Calculated properties

1. zinc-blende ZnSe (F-43m): r2SCANh theoretical direct gap Eg^dir 2.47 eV; vs experiment: band gap 2.7 eV (bulk)
2. monoclinic SnBa2CsS4Cl (P21/c): HSEsol theoretical direct gap Eg^dir 3.77 eV
3. monoclinic SrHI3O9 (P21/c), r²SCAN-relaxed geometry: G0W0@r2SCAN, plus r2SCAN's shift by spin-orbit coupling theoretical direct gap Eg^dir 5.30 eV
4. TiOBr (Pmmn): PBE0 theoretical direct gap Eg^dir 3.11 eV; vs experiment: band gap 1.65 eV (bulk)
5. orthorhombic lithium thiogermanate (Pnma), r²SCAN-relaxed geometry: G0W0@r2SCAN theoretical direct gap Eg^dir 4.63 eV; vs experiment: band gap 4.13 eV (orthorhombic)
6. B1 calcium selenide, r2SCAN+rVV10 optimized structure: r2SCAN0 theoretical direct gap Eg^dir 5.02 eV; vs experiment: smallest direct gap 4.9 eV (NaCl type, single crystal, 2 K, direct gap at X point)
7. zabuyelite (lithium carbonate) (C2/c): GGA-PBEsol theoretical direct gap Eg^dir 5.20 eV; vs experiment: optical gap 7.5 eV (roughly, between 7.1 and 7.6 eV by the onset's assumed shape, at 295 K, by reflection electron energy loss spectroscopy)
8. cadmium germanium phosphide chalcopyrite: optB86b-vdW theoretical direct gap Eg^dir 0.70 eV; vs experiment: band gap 1.8 eV
9. orthorhombic Cs2Ba3P4O14 (P212121): r2SCAN0 theoretical direct gap Eg^dir 7.72 eV
10. rutile iron(II) fluoride: RPBE theoretical direct gap Eg^dir 0.55 eV
11. chalcopyrite FeAgSe2 (I-42d): HSE06+D3 theoretical direct gap Eg^dir 1.77 eV
12. monoclinic Ta2K3AsSe11 (Cc): r²SCAN theoretical direct gap Eg^dir 1.55 eV
13. trigonal CTGS (P321): PBE+D3 theoretical direct gap Eg^dir 4.13 eV
14. ulexite (NaCaB5O6(OH)6·5H2O): PBE0 theoretical direct gap Eg^dir 7.74 eV
15. tetragonal zinc fluoride: r2SCAN-L theoretical direct gap Eg^dir 3.85 eV; vs experiment: band gap 7.0 eV
16. rutile-type magnesium hydride, r²SCAN-relaxed geometry: QSGW with the vertex theoretical direct gap Eg^dir 7.29 eV